When sodium cobalt selenide (Na6CoSe4) in #186 is calculated with GAM, the max. atomic spin moment ms is 2.236 μ_B.

We ran HSE06 on Mn substituting for In in wurtzite InN in P63mc (4.17% Mn) (remark: doubtful) and found that its calculated widest DOS gap near the Fermi level EF is 0.497 eV. Experiment gives undoped InN (P63mc) a band gap of 0.7 eV (photoluminescence).

When a neutral nickel vacancy (VNi) in Hf-Co-Ni compound HfCoNi4 in #216 (24 atoms per supercell) is calculated with r2SCAN, the D(E) averaged from about 0.4 eV below to about 0.4 eV above EF is 0.788 states/eV per atom, the spin polarization P close to the Fermi level is -42.98 %, the net μ_spin per cell is 10.31 μ_B and the max. atomic spin moment ms is 1.812 μ_B.

When the (100) surface of SrCuIn3 in I4mm (4.5 Å film) is calculated with optPBE-vdW, the D(E) averaged from about 0.2 eV below to about 0.2 eV above EF is 0.871 states/eV per atom.

When a two-dimensional crystal of iron tantalum telluride (FeTaTe3) in #11 (1-layer) is calculated with rev-vdW-DF2, the net spin moment is 0.36 Bohr magnetons per atom.

When the (110) surface plane of CsCl-type CdTm in #221 (5.2 Å thick) is calculated with LDA, the work function Φ is 3.33 eV.

We ran r2SCAN on the (100) surface plane of Sr-Pd-Au compound SrPd2Au4 in #139 (10.4 Å thick) and found that its work function Φ is 4.63 eV.

We ran r2SCAN on arsenic on the tellurium site (AsTe) (site 3 of 8) in cadmium zinc telluride (Cd7ZnTe8) in #156 (1 in every 24 substituted) and found that its a is 4.568 Å, its lattice constant c is 30.16 Å, its mean distance between the dopant and its 4 nearest neighbours is 2.600 Å and its relative change in volume per atom is -1.044 %.

We ran r2SCAN+SOC on Ba3Rh3CuIr2Sn6 in F222 (remark: doubtful: it includes the strain energy of another functional's geometry) and found that its mixing energy relative to BaRhIrSn2 and BaRhCuSn2 in the I-4m2 structure is -2.447 meV per atom.

When the (001) surface of TiMnSb in P4/nmm (12.1 Å film) is calculated with PBEsol, the work function Φ is 3.63 eV.

We ran r2SCAN on sulfur on the boron site (SB) in AlB2-type zirconium boride (1 in every 16 substituted) and found that its D(E) averaged from about 0.4 eV below to about 0.4 eV above EF is 0.250 states/eV per atom.

When BiNbO4 (bismuth orthoniobate) in #88 is calculated with HSE06, the calculated lowest direct band-gap energy E_dir is 4.351 eV. Experiment gives BiNbO4 (P-1) a band gap of 3.36 eV (powder, diffuse reflectance).

We ran optB88-vdW on tantalum on the titanium site (TaTi) in Mg-Ti-Ga compound Mg2TiGa in #123 (1 in every 8 substituted) (remark: doubtful: it includes the strain energy of another functional's geometry) and found that its substitutional energy is 0.75 eV.

When the (100) surface of Mg2ZnN2 in C2/m (18.5 Å film) is calculated with r2SCAN, the calculated energy gap is 1.04 eV.

When the (0001) surface plane of NpCl3 (neptunium(III) chloride) in #176 (8.4 Å thick) is calculated with MACE-MPA-0 (machine-learned potential), the specific surface energy is 0.01 J/m2.

When a neutral platinum interstitial (Pt_i) in Pt3S2Se2Te2 in #12 (27 atoms per supercell) is calculated with r2SCAN+D3(BJ), the largest displacement of a host atom is 0.352 Å.

When ruthenium on the iron site (RuFe) in Fe-Pd compound FePd7 in #225 (1 in every 4 substituted) is calculated with PBEsol (remark: doubtful), the D(E) averaged from about 0.4 eV below to about 0.4 eV above EF is 1.405 states/eV per atom, the spin polarization P close to the Fermi level is -16.72 %, the net μ_spin per cell is 14.65 μ_B and the max. atomic spin moment ms is 3.299 μ_B.

We ran PET-MAD-S 1.6 (machine-learned potential) on the Sc-Ag-Cd compound Sc5Ag4Cd in #123 and found that its average volume per atom is 20.4 A^3/atom.

When AgBr5ClCs2Cu in #107 is calculated with SevenNet-l3i5 (machine-learned potential), the shear sound speed (polycrystalline) is 1.190 km s⁻¹ and the Debye characteristic temperature from elastic data is 123.1 K.

We ran LDA on the (11-20) surface plane of Ba4SSe3 in #166 (4.6 Å thick) and found that its ionization potential (IP) is 4.20 eV.

We ran PBEsol on Ge5SY8 in #82 and found that its D(E) averaged from about 0.4 eV below to about 0.4 eV above EF is 0.649 states/eV per atom.

We ran PBEsol on the Cr-Ir compound CrIr5 in #38 and found that its Debye characteristic temperature from elastic data is 409.1 K.

When the (010) surface plane of As5BiY6 in #12 (6.2 Å thick) is calculated with PBEsol, the D(E) averaged from about 0.2 eV below to about 0.2 eV above EF is 0.466 states/eV per atom.

We ran HSE06+D3(BJ) on a neutral oxygen vacancy (VO) (3-fold site) in H3NaO2 in #61 (48 atoms per supercell) and found that its calculated widest DOS gap near the Fermi level EF is 5.790 eV and its calculated E_gap (HOMO-LUMO) is 5.790 eV.

We ran PBEsol on Zn substituting for In in LaScIn in P4/nmm (1 in 8) and found that its substitutional energy is 0.65 eV.

When a neutral titanium vacancy (VTi) in magnesium titanium aluminum sulfide (Mg2Ti3AlS8) in #166 (28-site supercell, all Δμ = 0 relative to the elemental phases) is calculated with HSE06 (remark: doubtful: it includes the strain energy of another functional's geometry), the defect formation enthalpy ΔHf is 5.88 eV.

We ran HSE06 on a neutral scandium interstitial (Sc_i) in scandium zirconium gallium nitride (Sc2ZrGaN) in #123 (40 atoms per supercell) and found that its D(E) averaged from about 0.4 eV below to about 0.4 eV above EF is 0.439 states/eV per atom.

We ran HSE06 on the (001) surface of TaPd2 in I4/mmm (12.5 Å film) and found that its work function Φ is 5.26 eV.

When the Pt-Cu compound Pt3Cu2 in #166 is calculated with PET-MAD-S 1.6 (machine-learned potential), the average volume per atom is 14.0 A^3/atom.

When the (0001) surface plane of Rh-Pd-In compound RhPd2In6 in #164 (10.8 Å thick) is calculated with r2SCAN, the work function Φ is 3.95 eV.

When silicon on the carbon site (SiC) in CCr2N3W2 in #187 (1 in every 4 substituted) is calculated with r2SCAN, the a is 2.825 Å, the lattice constant c is 11.02 Å, the mean distance between the dopant and its 6 nearest neighbours is 2.244 Å and the relative change in volume per atom is 3.323 %.

When a neutral magnesium antisite on the zinc site (MgZn) in Mg-La-Zn compound MgLa4Zn in #123 (24-site supercell, all Δμ = 0 relative to the elemental phases) is calculated with r2SCAN+SOC (remark: doubtful: it includes the strain energy of another functional's geometry), the defect formation enthalpy ΔHf is 0.52 eV.